At the rev-vdW-DF2 level, Cs3AuBr (space group Ama2, orthorhombic) shows a volume per atom of 58 Å³ per atom. According to r2SCAN, Ca3P2F4 (space group Pmm2, orthorhombic) has a volume per atom of 16 Å³ per atom. At the r2SCAN+U+rVV10 level, NiS2O6F2 (space group P-3, trigonal) shows a volume per atom of 13 Å³ per atom. According to r2SCAN, WSi2N4 (space group R3m, rhombohedral) has a volume per atom of 11 Å³ per atom. According to r2SCAN, Mn3As2 (space group Ibam, orthorhombic) has a volume per atom of 21 Å³ per atom. According to r2SCAN, ordered K0.5Li0.5O (space group P6_3/mmc, hexagonal) has a volume per atom of 13 Å³ per atom. According to vdW-DF3-opt2, Bi8Te (space group Pnma, orthorhombic) has a volume per atom of 35 Å³ per atom. According to r2SCAN, Zn3As2Se6 (space group I-43m, cubic) has a volume per atom of 27 Å³ per atom. According to r2SCAN, RbCo2Sb2 (space group I4/mmm, tetragonal) has a volume per atom of 26 Å³ per atom. According to HSE06, HgCd3In2As2S4 (space group Pm) has a volume per atom of 27 Å³ per atom. At the r2SCAN+U level, Sr2CuO3 (space group Immm, orthorhombic) shows a volume per atom of 14 Å³ per atom. Experiment gives it a volume of 14.54 Å³/atom (diffraction). At the HSEsol level, SrHg3Ti4O12 (space group R3, rhombohedral) shows a volume per atom of 11 Å³ per atom. According to r2SCAN, LiLuF4 (space group I4_1/a, tetragonal) has a volume per atom of 11 Å³ per atom. At the HSE06 level, CdGe2Se2 (space group P-3m1, trigonal) shows a volume per atom of 25 Å³ per atom. At the r2SCAN level, HfZr2Pd (space group Cmcm, orthorhombic) shows a volume per atom of 21 Å³ per atom. At the r2SCAN level, HfTi2TaN4 (space group Cmcm, orthorhombic) shows a volume per atom of 10 Å³ per atom.